r2SCAN meta-GGA gives CaCu4Sn (F-43m) a calculated bandgap energy of 0.00 eV.

the RPA on the volume (on PBEsol's orbitals) gives rhombohedral sodium bismuth titanate (NaBiTi$_{2}$O$_{6}$) (R3) a V$_{0}$ (RPA) of 11.79 Å3/atom.

r2SCAN meta-GGA predicts that KTi2OTe2 (P4/mmm) has a largest atomic magnetic moment of 0.66 μB, a magnetization of 0.00 T, an absolute spin polarisation at the Fermi level of 0.0 % and a ferromagnetic stabilization energy relative to the lowest competing magnetic order of -43 meV per magnetic atom.

As measured, MnSiO3 (P-1) has a volume of 11.60 Å³/atom (diffraction). r²SCAN+U predicts that manganese metasilicate perovskite has a V/N of 8.6 Å3/atom.

DFT (PBE) gives orthorhombic LiSiON (Pca2$_{1}$) a bulk modulus of 103 GPa.

r2SCAN meta-GGA predicts that NiAs-type cobalt(II) selenide has a noncollinear stabilization energy relative to the most stable collinear configuration of 17.7 meV per magnetic atom, an energy gain of noncollinear order at fixed geometry of 16.2 meV per magnetic atom, a noncoplanar energy gain ΔE vs. the lowest collinear or coplanar spin arrangement of 0.0 meV per magnetic atom, an energy gain of the lowest magnetic state found (collinear or noncollinear) over the trial's own order of 17.7 meV per magnetic atom and an E$_{FM}$ − E$_{min}$ (minimum over collinear and non-collinear orders) of 18 meV per magnetic atom.

HSE06 hybrid DFT gives tetragonal Ba$_{2}$RhIrN$_{2}$ (I4/mmm) a calculated direct gap E$_{g}$^dir of 0.18 eV.

As measured, BaS (Fm-3m) has a cohesive energy of 218 kcal/mol. As measured, BaS (cubic, Fm-3m) has a density of 4.3 g/cm³ (293 K). r²SCAN+rVV10 gives CsCl-type barium sulfide a calculated density of 5.08 g/cm^3, a formation energy ΔE$_{cp}$ relative to the most competing phases of 158 meV/atom and a cohesive energy of 4.94 eV atom⁻¹.

r²SCAN+U gives monoclinic FeBrCl$_{2}$ (C2/m) a formation energy of -0.92 eV atom⁻¹.

r²SCAN+rVV10 gives monoclinic Li$_{8}$Hg$_{3}$S$_{6}$ (C2) a V/N of 18.3 Å3/atom.

r2SCAN meta-GGA predicts that hexagonal Zr$_{3}$RhIr$_{2}$Sn$_{3}$ (P$\bar{6}$2c) has a V/N of 19.1 Å3/atom.

DFT (PBE) gives rhombohedral lithium hexafluoroantimonate (LiSbF$_{6}$) (R$\bar{3}$) a calculated density of 3.43 g/cm^3, a formation energy ΔE$_{cp}$ relative to the most competing phases of -134 meV/atom and a cohesive energy of 3.91 eV atom⁻¹.

r2SCAN meta-GGA predicts that tetragonal KAgC$_{2}$ (P4/mmm) has a calculated bandgap energy of 2.54 eV.

DFT (PBE) gives monoclinic Mn$_{3}$CoB$_{4}$ (Pm) a calculated density of 6.77 g/cm^3, a formation energy ΔE$_{cp}$ relative to the most competing phases of 31 meV/atom, a cohesive energy of 5.65 eV atom⁻¹ and a DOS at the Fermi level of 0.47 per eV per atom.

r²SCAN+rVV10 gives orthorhombic Li$_{2}$MnCl$_{4}$ (Imma) a magnetic moment per atom of 0.00 μB per atom.

r²SCAN+rVV10 predicts that Li2Al2SeS3 (Pc) has a V/N of 20.4 Å3/atom.

DFT (PBE) gives rhombohedral HoLuS$_{2}$ (R$\bar{3}$m) a formation energy of -1.90 eV atom⁻¹.

r2SCAN meta-GGA predicts that Ag3BO3-II (R-3c) has a formation energy of -0.99 eV atom⁻¹.

r2SCAN meta-GGA gives tetragonal KIr$_{2}$Ge$_{2}$ (P4/mmm) a formation energy of -0.37 eV atom⁻¹.

r²SCAN+U+rVV10 predicts that double perovskite Ca$_{2}$CrSbO$_{6}$ has a V/N of 11.4 Å3/atom.

r2SCAN meta-GGA predicts that tetragonal Ac$_{2}$CuO$_{4}$ (I4/mmm) has a largest atomic magnetic moment of 0.47 μB, a magnetization of 0.00 T and a ferromagnetic stabilization energy relative to the lowest competing magnetic order of -37 meV per magnetic atom.

r²SCAN+rVV10 predicts that rhombohedral RaHfF$_{6}$ (R$\bar{3}$m) has a V/N of 15.9 Å3/atom.

HSE06 hybrid DFT gives tetragonal Cu$_{2}$GaBS$_{4}$ (I$\bar{4}$2m) a calculated bandgap energy of 1.91 eV.

When MoN (P63mc) is measured, the volume is 10.01 Å³/atom (diffraction). DFT (PBE) predicts that NiAs-type molybdenum mononitride has a V/N of 10.1 Å3/atom.